cubic perovskite NaTaO3 by DFT-PBEsol → V/N 12.3 Å³ per atom [experiment: volume = 12.15 Å³/atom (diffraction)]
B3 MgSe, -1.5% biaxial strain in the (001) plane by DFT-r2SCAN → crystal density 3.296 g/cm^3, average nearest-neighbor distance 2.567 Å, distance from selenium to the closest atom in its first coordination shell 2.567 Å, longest Se bond length in the first coordination shell 2.567 Å, εzz (z normal to the (001) plane) 1.991 % [experiment: unstrained MgSe (phase not stated): density = 4.21 g/cm³]
CuGaCl4 [I-4], +1% biaxial strain in the (001) plane by DFT (LDA) → calculated VBM–CBM gap 1.99 eV
Ca2Mg2AsS2Cl [Imm2] by DFT (LDA) (remark: doubtful: it includes the strain energy of another functional's geometry) → formation energy from the elements -1.65 eV/atom